Simulation summary

Task: estimate the r²SCAN result for tetragonal Co3Fe2Ni3 (P4mm, #99).
Answer: D(E) averaged from about 0.2 eV below to about 0.2 eV above EF 0.642 states/eV per atom, spin polarization ratio near the Fermi energy -55.36 % and max. atomic spin moment ms 3.041 Bohr magnetons

Q: What does GGA-PBEsol give for orthorhombic AlIn3Sb4 (Pmmm, #47)?
A: The D(E) averaged from about 0.2 eV below to about 0.2 eV above EF is 0.479 states/eV per atom.

Q: What does PET-OMat-S (machine-learned potential) give for tetragonal Ge2LaNi2 (I4/mmm, #139)?
A: The volume per atom is 18 Å³/atom.

Task: estimate the GGA-PBEsol result for Sn2GeSe3 (P-3m1) (+3% biaxial strain in the (10-10) plane).
Answer: c-axis lattice parameter 10.42 Å, mass density 5.965 g/cm³, average nearest-neighbor distance ⟨dNN⟩ 2.895 Å, shortest Ge–neighbor distance in the first coordination shell 2.818 Å, distance from germanium to the furthest atom in its first coordination sphere 2.862 Å and εzz (z normal to the (10-10) plane) -2.982 %

Q: What does GGA-PBEsol give for SnSiC2 (P-4m2) (+1% biaxial strain in the (100) plane, other dimensions held)?
A: The average nearest-neighbor distance ⟨dNN⟩ is 1.993 Å, the shortest Si–neighbor distance in the first coordination shell is 1.936 Å and the distance from silicon to the furthest atom in its first coordination sphere is 1.946 Å.

Task: estimate the GGA-PBE result for trigonal AgIn (P3m1, #156) (under uniaxial strain of +0.8% in the [0001] direction).
Answer: average Fermi velocity 9.255 10⁵ m/s

Task: estimate the PET-OMat-S (machine-learned potential) result for cubic tantalum(IV) carbide (TaC) (Fm-3m, #225) (constrained to the VC lattice).
Answer: bulk modulus B 801 GPa
Measurements on unstrained TaC (rock salt, Fm-3m) find a bulk modulus of 283 GPa (single crystal, from measured single-crystal elastic constants).

Q: What does optB88-vdW give for orthorhombic LaN2OTa (Fmmm, #69)?
A: The E_form is -2.4 eV per atom.

Task: estimate the RPBE result for hexagonal strontium titanium oxide (SrTiO3) (P63/mmc, #194).
Answer: conduction-band effective mass 0.65 m₀
In experiments on SrTiO3 (Pm-3m), the electron mass is 1.8 mₑ (roughly, a density-of-states mass, at light doping, below 9 K, from the electronic specific heat, on Nb-doped single crystals).

Q: What does GGA-PBE give for monoclinic FeReS4 (P2/m, #10)?
A: The theoretical band gap Eg is 0.0 eV.

Task: estimate the DFT-LDA result for orthorhombic Co3Si8V (Cmmm, #65).
Answer: D(E) averaged from about 0.4 eV below to about 0.4 eV above EF 0.500 states/eV per atom

Q: What does DFT-LDA give for Al3P2As (P3m1)?
A: The E_form is -0.6 eV per atom.

Task: estimate the Tersoff (force field) result for rhombohedral GeSi4 (R3m, #160) (shear strain of +1.12% between the [11-20] and [1-100] directions).
Answer: E_strain 0.470 meV/atom and τ 0.656 GPa

Q: What does GGA-PBE give for hexagonal Co5Ge3Ni2Si (P-6m2, #187) (P = 12 GPa)?
A: The magnetic moment per atom is 0.2 μB/atom.

Task: estimate the GGA-PBE result for monoclinic GaO3Sc (C2/m, #12) (constrained to the GaAlO3 lattice).
Answer: hole eff. mass (directional harmonic avg.) 1.843 m₀

Q: What does GFN1-xTB (tight binding) give for BAs (Fmm2) (remark: doubtful: so small a gap may close between the k-points)?
A: The theoretical band gap Eg is 0.0 eV.
When BAs (F-43m) is measured, the band gap is 1.8 eV (approximate value).